## SrTiV2O8 [C2/m, no. 12]
hybrid DFT (HSE06) results
calculated band gap: 3.82 eV

## V3Te4Se2 [C2/m, no. 12]
r2SCAN+rVV10 results
calculated band gap: 0.00 eV

## CdIn2Br4 [Pbam, no. 55]
an optimally tuned hybrid with spin-orbit coupling results
calculated band gap: 3.29 eV

## BaSr3Ti4O12 [Amm2]
hybrid DFT (HSE06) results
calculated band gap: 3.58 eV
observed: Ba0.25Sr0.75TiO3 (alloy, Pm-3m): band gap = 3.4 eV (film, UV-vis spectrophotometry)

## YZr2N3 [I4/mmm, no. 139]
r2SCAN+rVV10 results
calculated band gap: 0.00 eV

## HfZr2N4 [Cmcm, no. 63]
r2SCANh results
calculated band gap: 0.79 eV

## BeCdSi2Sb4 [I-4, no. 82]
hybrid DFT (HSE06) results
calculated band gap: 1.02 eV

## BaMg2O3 [P-3m1, no. 164]
an optimally tuned hybrid with spin-orbit coupling results
calculated band gap: 3.78 eV

## Ba4Ti3O10 [Fmm2, no. 42]
r2SCAN+rVV10 results
calculated band gap: 2.61 eV

## Lu2PdO4 [Cmce, no. 64]
hybrid DFT (HSE06) results
calculated band gap: 2.05 eV

## Cu4TiS4 [I-42m, no. 121]
r2SCANh results
calculated band gap: 2.24 eV

## ordered BeTe0.75Se0.25 [P-4m2, no. 115]
r2SCAN+rVV10 results
calculated band gap: 2.23 eV

## LaAsTe [Pnma]
evGW0 results
calculated band gap: 0.60 eV

## MgBr2 [P-3m1]
hybrid DFT (HSE06) results
calculated band gap: 5.58 eV
observed: band gap = 8.2 eV

## Li7TaO6 [R3, no. 146]
hybrid DFT (HSE06) results
calculated band gap: 6.18 eV

## Li2ZnCl4 (lithium tetrachlorozincate) [Pnma, no. 62]
G0W0 with spin-orbit coupling results
calculated band gap: 7.85 eV